Calculated properties

| crystal | space group | lab value | functional | result |
|---|---|---|---|---|
| W3GeSi5 | Imm2 | - | PET-MAD-S 1.6 (machine-learned potential) | shear modulus (Hill average) 167.4 GPa; Young's modulus (Hill average) 391.4 GPa |
| CdCuSe2 | R3m | - | MACE-MPA-0 (machine-learned potential) | shear modulus (Hill average) 10.57 GPa; Young's modulus (Hill average) 29.34 GPa; elastic constant C11 60.87 GPa; elastic constant C12 33.63 GPa; elastic constant C13 32.98 GPa; elastic constant C33 72.47 GPa |
| B4AsN3 | P-43m | - | DFT-LDA | shear modulus (Hill average) 254.6 GPa; Young's modulus (Hill average) 584.9 GPa; energy of mixing from BAs and BN in the F-43m structure 657.5 meV/atom; Poisson's ratio (Hill average) 0.149; Vickers hardness (empirical estimate) 38.44 GPa; longitudinal speed of sound in a polycrystal 11.78 km/s |
| Sn3GeSe8 | P2/m | - | MACE-MPA-0+D3(BJ) (machine-learned potential) | shear modulus (Hill average) 15.03 GPa; Young's modulus (Hill average) 37.90 GPa; Poisson's ratio (Hill average) 0.261 |
| HfSnS2Se2 | Pm | - | PET-OMat-S+D3(BJ) (machine-learned potential) | shear modulus (Hill average) 18.14 GPa; Young's modulus (Hill average) 46.51 GPa; Poisson's ratio (Hill average) 0.282 |
| Mo6C5 | C2/m | - | SevenNet-l3i5 (machine-learned potential) | shear modulus (Hill average) 69.59 GPa; Young's modulus (Hill average) 191.1 GPa; Poisson's ratio (Hill average) 0.373; longitudinal speed of sound in a polycrystal 6.353 km/s; transverse speed of sound in a polycrystal 2.860 km/s; elastic Debye temperature 428.2 K |
| Cs4Pb4BrCl11 | Pm | - | PET-OMAD-S+D3(BJ) (machine-learned potential) | shear modulus (Hill average) 9.33 GPa; Young's modulus (Hill average) 24.31 GPa; highest zone-centre vibration of the computed cell 223.4 cm⁻¹; energy of mixing from CsPbBr3 and CsPbCl3 in the Pnma structure 0.784 meV/atom; Poisson's ratio (Hill average) 0.303; longitudinal speed of sound in a polycrystal 2.589 km/s |
| TiNbN2 | P3m1 | - | SevenNet-l3i5 (machine-learned potential) | shear modulus (Hill average) 39.74 GPa; Young's modulus (Hill average) 111.9 GPa; elastic constant C11 253.8 GPa; elastic constant C12 168.7 GPa; elastic constant C13 180.8 GPa; elastic constant C33 247.4 GPa |
| InGa2Sb3 | Imm2 | - | PET-MAD-S 1.6+D3(BJ) (machine-learned potential) | shear modulus (Hill average) 25.77 GPa; Young's modulus (Hill average) 65.46 GPa; Poisson's ratio (Hill average) 0.270; Vickers hardness (empirical estimate) 3.891 GPa; longitudinal speed of sound in a polycrystal 3.803 km/s; transverse speed of sound in a polycrystal 2.134 km/s |
| Li4Zn4As3P | P-43m | - | PET-OMAD-S (machine-learned potential) | shear modulus (Hill average) 44.05 GPa; Young's modulus (Hill average) 106.5 GPa; highest zone-centre vibration of the computed cell 380.4 cm⁻¹; energy of mixing from LiZnAs and LiZnP in the F-43m structure 3.407 meV/atom; Poisson's ratio (Hill average) 0.209; longitudinal speed of sound in a polycrystal 5.117 km/s |
| GaAl2P3 | P3m1 | - | PET-OMat-S+D3(BJ) (machine-learned potential) | shear modulus (Hill average) 48.48 GPa; Young's modulus (Hill average) 122.4 GPa; elastic constant C11 160.1 GPa; elastic constant C12 54.51 GPa; elastic constant C13 43.58 GPa; elastic constant C33 170.3 GPa |
| Ir3Te5Se | Cm | - | PET-MAD-S 1.6 (machine-learned potential) | shear modulus (Hill average) 47.09 GPa; Young's modulus (Hill average) 120.1 GPa; highest zone-centre vibration of the computed cell 218.9 cm⁻¹; energy of mixing from IrTe2 and IrSe2 in the C2/m structure -7.323 meV/atom; Poisson's ratio (Hill average) 0.275; longitudinal speed of sound in a polycrystal 3.869 km/s |
| HfTa2C3 | I4/mmm | - | PET-OMAD-S (machine-learned potential) | shear modulus (Hill average) 163.1 GPa; Young's modulus (Hill average) 410.0 GPa; elastic constant C11 487.3 GPa; elastic constant C12 246.6 GPa; elastic constant C13 105.2 GPa; elastic constant C33 639.1 GPa |
| zinc-blende GaN | - | C11 = 285 GPa (4.7 K, picosecond acoustics); GaN (F-43m): Young's modulus = 293 GPa (film, Berkovich nanoindentation), C12 = 149 GPa (film, 515 nm, 295 K, surface Brillouin scattering), C44 = 157.7 GPa (film, 515 nm, 295 K, surface Brillouin scattering); GaN (P63mc): shear modulus = 123 GPa (isotropic average of measured elastic constants), Poisson's ratio = 0.18 (single crystal, 298 K) | r2SCAN+D4 | shear modulus (Hill average) 111.3 GPa; Young's modulus (Hill average) 281.2 GPa; elastic constant C11 280.5 GPa; elastic constant C12 157.2 GPa; elastic constant C44 165.1 GPa; Poisson's ratio (Hill average) 0.264 |
| Ta2Nb2CN3 | C2/m | - | MACE-MPA-0 (machine-learned potential) | shear modulus (Hill average) 162.3 GPa; Young's modulus (Hill average) 417.1 GPa; Poisson's ratio (Hill average) 0.285; longitudinal speed of sound in a polycrystal 6.866 km/s; transverse speed of sound in a polycrystal 3.766 km/s; elastic Debye temperature 563.6 K |
| ZrSiC2 | P63mc | - | SevenNet-l3i5 (machine-learned potential) | shear modulus (Hill average) 44.68 GPa; Young's modulus (Hill average) 121.4 GPa; elastic constant C11 245.8 GPa; elastic constant C12 107.3 GPa; elastic constant C13 88.91 GPa; elastic constant C33 231.6 GPa |